Simulation summary

Mg2Si (Fm-3m) | HSE (remark: without LO-TO splitting) | top zone-centre optical mode 282 1/cm [measured: highest zone-centre phonon 266.9 cm⁻¹ (300 K, infrared-active TO mode)]
tetragonal ZnZrNi₂ (P4/mmm), constrained to the MgZrNi₂ lattice | GGA-PBEsol (remark: without LO-TO splitting) | top zone-centre optical mode 173 1/cm